Compound, Symmetry, Case, Method, Remark, Result, experimental value
Ba2CrVSO5, I4mm, -, SevenNet-0 (machine-learned potential), not the ground state, volume 14.4 Å³ per atom, -
HfZr5As8, I-4, -, HSE06, -, calculated band gap 0.00 eV, -
PdNiO2, R-3m, +1% biaxial strain parallel to (0001), WC, -, calculated band gap 0.00 eV, -
Pt3In2Cu, P-3m1, -, PBEsol, -, resistivity at 300 K 22.8 μΩ cm, -
MgSn2ZnSe4, P-42m, -, HSE06, -, calculated band gap 0.53 eV, -
chalcopyrite zinc germanium diphosphide, -, sheared by +1.12% between the [100] and [001] axes, HSE06, -, calculated band gap 1.88 eV, unstrained ZnGeP2 (I-42d): band gap = 2.2 eV
gamma-indium(II) selenide, -, -, r2SCAN+D3(BJ), -, lattice constant a 4.024 Å; lattice constant c 25.31 Å; density 5.441 g/cm³; mean distance to the nearest neighbour 2.645 Å; shortest distance from In to its first shell of neighbours 2.644 Å; longest distance from In to its first shell of neighbours 2.787 Å, "a = 4 Å (rhombohedral, X-ray diffraction), density = 5.53 g/cm³ (rhombohedral)"
Au3Sn6BiSb2, C2/m, +1.5% uniaxial strain along [001], PET-OMat-S (machine-learned potential), -, lowest optical phonon at the zone centre (negative if imaginary) 44.11 cm⁻¹, -
SnAgSb, P4/nmm, -, HSE06, -, volume 25.4 Å³ per atom, -
Ca3PbF8, Pm-3m, -, WC, -, calculated smallest direct gap 5.612 eV, -
B1 common salt, -, -, HSE06+BSE, -, refractive index at 589 nm with excitons 1.776, "refractive index = 1.544 (halite, cubic, at 589 nm)"
ZrPd2O6, P-31m, +1% uniaxial strain along [1-100], ωB97X, -, calculated smallest direct gap 7.729 eV, -
SrMo2Si2C, P4/mmm, -, r2SCAN, -, lattice constant a 4.214 Å; lattice constant c 5.591 Å; density 5.817 g/cm³; mean distance to the nearest neighbour 2.361 Å, -
Al4TeSe2S, Pm, -, rVV10, -, volume 26.7 Å³ per atom, -
YCu3P, I4mm, -, r2SCAN, -, calculated band gap 0.00 eV, -
Nb2Ta4Mo3, P-3m1, -, r2SCAN+SOC, -, volume 17.0 Å³ per atom, -
LaCuAl, Imm2, -, PBEsol, -, resistivity at 300 K 62.4 μΩ cm, -
Bi2Te2O7, C2/m, -, optB86b-vdW, -, volume 16.1 Å³ per atom, -
La3CuAl3Si2, P-62m, -, HSE06, -, density of states within about 0.2 eV of the Fermi level 0.428 states/eV per atom, -
GaIn2B2N5, Cm, -, PBEsol, -, bulk modulus 208 GPa, -
dimagnesium germanide, Pnma, -, r2SCAN, -, bulk modulus 58 GPa, "Mg2Ge (Fm-3m): bulk modulus = 54.6 GPa (single crystal, from measured single-crystal elastic constants)"
LuZrZnCd, I4/mmm, -, HSE12s, without LO-TO splitting, highest zone-center phonon frequency 192 cm⁻¹, -
wolframite-type gallium orthotantalate, P2/c, +1.2% biaxial strain parallel to (001), HSE06, -, lattice constant a 4.651 Å; lattice constant b 5.639 Å; lattice constant c 4.916 Å; density 8.105 g/cm³; mean distance to the nearest neighbour 1.933 Å; shortest distance from Ta to its first shell of neighbours 1.902 Å, "GaTaO4 (P2/c): a = 4.594, b = 5.572, c = 4.968 Å (powder XRD, on the paper's own axes)"
Sr6ZrO8, Fm-3m, -, r2SCAN, -, lattice constant a 10.14 Å; density 4.738 g/cm³; mean distance to the nearest neighbour 2.352 Å; shortest distance from Sr to its first shell of neighbours 2.536 Å; longest distance from Sr to its first shell of neighbours 2.567 Å, -
In2BBi3, Cm, -, HSE06, -, formation energy 0.43 eV per atom, -
La2YCl3, C2/m, -, rVV10, -, bulk modulus 24 GPa, -
AgSnP, R3m, -, SOGGA, -, calculated smallest direct gap 1.389 eV, -
VZn3, P6_3/mmc, -, PBEsol, -, elastic constant C33 223.3 GPa; elastic constant C44 48.66 GPa; largest spin moment on one atom 0.741 μB; Poisson's ratio (Hill average) 0.295; longitudinal speed of sound in a polycrystal 5.216 km/s; transverse speed of sound in a polycrystal 2.812 km/s, -
magnesium telluride, R-3m, -1% strain applied along the [11-20] axis, HSE06+D3(BJ), -, calculated band gap 2.80 eV, unstrained MgTe (phase not stated): band gap = 3.6 eV
Na3SeO4F, P-43m, -, SevenNet-0 (machine-learned potential), without LO-TO splitting, highest zone-center phonon frequency 822 cm⁻¹, -
ZrMg2Ga, I4/mmm, -, HSEsol, -, density of states within about 0.2 eV of the Fermi level 0.669 states/eV per atom; mean Fermi velocity 4.524 10⁵ m/s; elastic constant C11 99.14 GPa; elastic constant C12 102.7 GPa; elastic constant C13 34.23 GPa; elastic constant C33 108.5 GPa, -
BaO4I2, Ccce, -, SevenNet-l3i5 (machine-learned potential), doubtful: the cell is unstable against strain in DFT, shear modulus (Hill average) 10.66 GPa; Young's modulus (Hill average) 27.68 GPa; Poisson's ratio (Hill average) 0.298; longitudinal speed of sound in a polycrystal 2.843 km/s; transverse speed of sound in a polycrystal 1.525 km/s; elastic Debye temperature 176.9 K, -